Compound  Symmetry  Case  Theory  Remark  Result  experiment
trigonal NiRbSbF$_{6}$  P3  -  PBEsol  -  magnetic moment 0.2 μB per atom  -
BaCa3Sn2Bi2  Fmmm  -  HSE06  doubtful: the cell and its end members may not have kept one structure  formation energy referenced to the P4/mmm phases of Ca$_{2}$SnBi and Ba$_{2}$SnBi 46.50 meV/atom  -
orthorhombic Pt$_{3}$ZrSc$_{2}$  Immm  -  HSE06  -  average volume per atom 19 Å³ per atom  -
TaRhIr2  P4/mmm  -  SevenNet-l3i5 (machine-learned potential)  -  average volume per atom 15 Å³ per atom  -
rhombohedral GaMg$_{3}$La$_{4}$  R$\bar{3}$m  at 1 GPa  WC  -  near-Fermi-level density of states (DOS, window half-width ≈ 0.2 eV) 1.048 states/eV per atom  -
ZrSi2-type HfGe$_{2}$  -  ε$_{biax}$ = +1.5% in the (001) plane  PBEsol  -  near-Fermi-level density of states (DOS, window half-width ≈ 0.2 eV) 0.272 states/eV per atom; elastic strain energy 4.722 meV/atom; ⟨σ$_{∥}$⟩ (tension positive) 2.840 GPa  -
trigonal Tl$_{2}$S  P$\bar{3}$m1  -  HSE06  -  calculated band-gap energy 0.5 eV  Tl2S (R-3): band gap = 1.0 eV (approximate)
ZrIn2Al  I-4m2  -  PBEsol  -  frequency of the lowest Γ-point optical mode (negative values denote imaginary frequencies) 77.21 1/cm  -
wolframite NbInO$_{4}$  -  shear strain of +4.5% between the [100] and [010] directions  AM05  -  elastic strain energy 4.307 meV/atom; τ$_{shear}$ 2.543 GPa  -
CoS  P63/mmc  on the lattice of TaS  PBEsol+SOC  -  near-Fermi-level density of states (DOS, window half-width ≈ 0.2 eV) 2.089 states/eV per atom; maximum spin magnetic moment on a single atom 1.458 Bohr magnetons; max. abs. orbital moment on a single atom 0.171 Bohr magnetons  -
Ta3Ge4Si2  C222  -  HSE06  doubtful: it includes the strain energy of another functional's geometry  heat of formation -0.4 eV atom⁻¹  -
rhombohedral Rb$_{2}$CsAsF$_{6}$  R3  -  WC  -  calculated minimum direct energy gap 4.869 eV  -
tetragonal Na$_{2}$KCsSe$_{2}$  P4mm  -  PBEsol  -  heat of formation -1.1 eV atom⁻¹  -
trigonal ordered ZnS$_{0.5}$Se$_{0.5}$  P3m1  ε$_{biax}$ = -0.5% in the (0001) plane  HSE06  -  calculated minimum direct energy gap 2.685 eV  -
rhombohedral Zn$_{3}$Hg$_{2}$Se$_{4}$Te  R3m  ε$_{biax}$ = +0.5% in the (0001) plane  Hartree-Fock  -  average volume per atom 29 Å³ per atom  -
Ti2N2O  C2/m  -  PBEsol  -  calculated band-gap energy 0.5 eV  -
CaCdO2  Pnma  -  r2SCAN+D4  -  calculated minimum direct energy gap 1.320 eV  Cd0.5Ca0.5O (alloy, Fm-3m): optical gap = 2.83 eV
cubic CdBa$_{2}$TeO$_{6}$  Fm$\bar{3}$m  -  r2SCAN+rVV10  -  calculated band-gap energy 1.9 eV  CdBa2TeO6 (I4/m): band gap = 3.3 eV (powder, diffuse reflectance)
2H-SiC  P63mc  -  AM05  -  average volume per atom 10 Å³ per atom  volume = 10.34 Å³/atom (diffraction)
rhombohedral ordered Sn$_{0.2}$Ge$_{0.8}$  R3m  at 1.5 GPa  HSE06  -  average volume per atom 25 Å³ per atom  -
gamma-MoC  P-6m2  -  PBEsol  -  θ$_{D}$ from the mean sound velocity 824.0 K  MoC (phase not stated): Debye temperature = 620 K
tetragonal Li$_{4}$OBr$_{2}$  I4/mmm  +1.5% uniaxial strain parallel to [110]  PBEsol  -  frequency of the lowest Γ-point optical mode (negative values denote imaginary frequencies) 84.24 1/cm  -
hexagonal Al$_{2}$Co$_{3}$Sr  P6/mmm  -  SevenNet-0 (machine-learned potential)  -  average volume per atom 16 Å³ per atom  -
YCd2PO6  R-3  -  GW (G0W0 from HSE06)  -  calculated minimum direct energy gap 4.200 eV  -
tetragonal TiCu$_{2}$Au$_{2}$S$_{4}$  I$\bar{4}$2m  -  r2SCAN  -  density 6.621 g/cm^3; mean distance to the closest neighbouring atom 2.354 Å; length of lattice vector a 5.504 Å; lattice parameter c 11.54 Å; average of the 4 shortest interatomic distances from the Au site 2.545 Å  -
tetragonal WCaO$_{4}$  -  +2% uniaxial strain parallel to [001]  r2SCAN  -  frequency of the lowest Γ-point optical mode (negative values denote imaginary frequencies) 80.80 1/cm; average electronic part of the relative permittivity 3.570; long-wavelength index of refraction (isotropic average) 1.889; birefringence (n$_{e}$ − n$_{o}$) 0.013  unstrained WCaO4 (I41/a): refractive index = 1.94 (at 420 nm); unstrained WCaO4 (scheelite, I41/a): electronic permittivity = 3.65 (in the basal plane), size of the birefringence = 0.017 (at 589 nm)
rhombohedral ZnBeTe$_{2}$  R3m  -  r2SCAN  -  average volume per atom 26 Å³ per atom  -
Mo2WB6  R-3m  -  PBEsol  -  θ$_{D}$ from the mean sound velocity 643.0 K  -
monoclinic Ca$_{2}$Ge$_{4}$AsP$_{3}$  Pm  -  r2SCAN+rVV10  -  near-Fermi-level density of states (DOS, window half-width ≈ 0.4 eV) 0.084 states/eV per atom; modulus of rigidity (Hill average) 48.05 GPa; isotropic Young's modulus in the Voigt–Reuss–Hill (VRH) scheme 113.8 GPa; highest Γ-point phonon frequency of the simulation cell 309.6 1/cm; formation energy referenced to the R$\bar{3}$m phases of CaGe$_{2}$P$_{2}$ and CaGe$_{2}$As$_{2}$ 3.142 meV/atom; polycrystalline Poisson's ratio ν (Hill average) 0.184  -
monoclinic AgSrO$_{2}$  C2/m  -  HSE06  -  calculated minimum direct energy gap 1.713 eV  -
orthorhombic Ga$_{4}$HgZnAg$_{2}$La$_{2}$  C222  -  GAM  -  average volume per atom 22 Å³ per atom  -
orthorhombic AuKRbAs  Ama2  -  r2SCAN  doubtful  total (electronic + ionic) dielectric constant 12  -